Computed values

Mg15BaSe8S8 in Fmm2, no spin by r2SCANh → theoretical Eg 3.69 eV
NbPr3O4I6 in P6_3/m by HSE06 (remark: 4f levels left out) → theoretical Eg 2.05 eV
Ti4La4BaO15 in P3c1 by HSE06 → theoretical Eg 4.54 eV [experiment: Ti4La4BaO15 (P-3c1): band gap 3.85 eV (powder, diffuse reflectance onset)]
Nb4MgO10 in P1 by HSE06 → theoretical Eg 1.26 eV
Au4Cr in I4/m by r2SCAN+rVV10 → theoretical Eg 0.00 eV
SnLa8Sr2Si5O26 in P1 by r2SCAN → theoretical Eg 4.16 eV
Ni2YLiGe2 in P-3m1 by r2SCAN → theoretical Eg 0.00 eV
chalcopyrite SnMgP2 by DD-RSH-CAM with spin-orbit coupling → theoretical Eg 2.25 eV
PdSiS3 in C2/m by r2SCAN+rVV10 → theoretical Eg 1.33 eV
ZnSnAsP in Cc by HSE06 → theoretical Eg 1.21 eV
LiNbO3-type magnesium metastannate by QSGW → theoretical Eg 6.17 eV [experiment: MgSnO3 (phase not stated): optical gap 3.38 eV (film, direct allowed, spray-deposited from 1:1 Mg:Sn solution, annealed at 500 C, Tauc plot)]
AuLiI4 in P2_1/c by HSE06 → theoretical Eg 1.17 eV
Ga15In16PtSb32 in I-4m2 by r2SCAN+rVV10 → theoretical Eg 0.00 eV
In2Bi in P63/mmc by LDA → theoretical Eg 0.00 eV
HfAg3F7 in Cm by r2SCAN+rVV10 → theoretical Eg 1.91 eV
ZnCd2Te2Se in Imm2 by r2SCAN → theoretical Eg 1.00 eV